First-principles data

trigonal Hf4VSSe9 (P3m1) by HSE06+D3(BJ) → near-Fermi-level density of states (DOS, window half-width ≈ 0.4 eV) 0.131 states/eV per atom, spin polarisation of the electronic states near the Fermi level 54.54 %, maximum atom-resolved spin moment 1.704 μ_B
cubic platinum ditelluride (Pa-3) by r2SCAN+D3(BJ) → density ρ 10.34 g/cm3, mean distance to the closest neighbouring atom 2.723 Å, cell length a 6.614 Å, shortest distance between platinum and a neighbouring atom 2.723 Å [experiment: PtTe2 (moncheite, P-3m1): density = 10.16 g/cm³]
monoclinic lithium ruthenate (C2/m) by r2SCAN → density ρ 5.321 g/cm3, mean distance to the closest neighbouring atom 1.972 Å, cell length a 4.742 Å, b lattice parameter 8.779 Å, c-axis length 5.115 Å, angle between the a and c axes of the conventional cell 107.2 deg [experiment: a = 5.021, b = 8.755 Å (single crystal, 100 K, single-crystal diffraction, on the paper's own axes)]
TaIr2Co (Ama2) by SevenNet-0 (machine-learned potential) → E_f -0.5 eV/atom
NbV3 (P4/nmm), on the lattice of HfV3 by r2SCAN → theoretical E_gap 0.0 eV
rhombohedral Cd4HgSe2Te3 (R3m) by Stillinger-Weber (force field) → G_Hill 21.79 GPa, Young's modulus (Voigt–Reuss–Hill average) 56.54 GPa, elastic constant C11 77.68 GPa, elastic constant C12 31.82 GPa, elastic constant C13 29.47 GPa, elastic constant C33 81.30 GPa
trigonal Na2LiCoH6 (P-3m1) by r2SCAN → E_f -0.3 eV/atom
MgVIr4Ga2 (P4/mmm) by MACE-MPA-0 (machine-learned potential) → bulk elastic modulus 221 GPa
hexagonal CdAl2HfO6 (P-6m2) by r2SCAN → near-Fermi-level density of states (DOS, window half-width ≈ 0.2 eV) 0.089 states/eV per atom
rhombohedral SnSc2Te4 (R-3m) by rev-vdW-DF2 → volume per atom 32 A^3/atom
cubic Ta3Hg (Pm-3n) by PET-MAD-S 1.6 (machine-learned potential) → G_Hill 37.76 GPa, Young's modulus (Voigt–Reuss–Hill average) 105.8 GPa, elastic constant C11 315.8 GPa, elastic constant C12 106.8 GPa, elastic constant C44 15.96 GPa, VRH Poisson's ratio 0.400
orthorhombic Al3BAs3Sb (Amm2), uniaxial strain ε = -1% along [001] by PBEsol → strain-induced change in total energy 0.577 meV per atom, stress along the uniaxial loading direction (positive for tension) -0.836 GPa